Compound  Symmetry  Case  Theory  Result  measured
Na₃TlLa₃YSe₈  R3̄m  -  DFT-r2SCAN  hydrogenic donor ionization energy E_D 54.9 meV; orbit radius of a donor electron in the hydrogenic model 8.8 Å; acceptor ionisation energy in the hydrogen-like model 34.3 meV; effective Bohr radius of a hydrogenic acceptor 13.7 Å; static permittivity ε_s in the screened Coulomb potential of a point charge 15.5  -
B-type yttrium oxide  -  -  DFT-r2SCAN  V/N 13.8 A^3/atom  Y2O3 (Ia-3): volume 14.81 Å³/atom (diffraction)
BaLa₂O₄  Pnma  -  r²SCAN+rVV10  density ρ 6.45 g cm⁻³; formation energy ΔE_cp relative to the most competing phases -12 meV atom⁻¹; crystal binding energy relative to isolated atoms 6.65 eV atom⁻¹  -
BaMg₃₀B₄₂  P6̄2m  -  DFT-r2SCAN  enthalpy of formation -0.15 eV atom⁻¹  -
WCo2Zn  Fm-3m  elements: metals  DFT-r2SCAN  minimum anti-site pair energy 1.03 eV  -
ferroelectric LiTaO3  R3c  -  r²SCAN+rVV10  enthalpy of formation -2.99 eV atom⁻¹  formation enthalpy -1419.2 kJ/mol (hexagonal, 298 K)
wurtzite magnesium telluride  P6₃mc  H in an interstitial position  the study of a defect (r²SCAN, against HSE06's band edges)  defect formation enthalpy at mid-gap E_F under the growth conditions most favourable to the defect 2.00 eV  -
SrCa₃Y₂Hf₈Cu₃Te₆  I4/mmm  -  DFT-r2SCAN  surface energy of the most stable facet and termination 0.29 J m-2; work function of the most stable termination of the lowest-energy surface 2.59 eV  -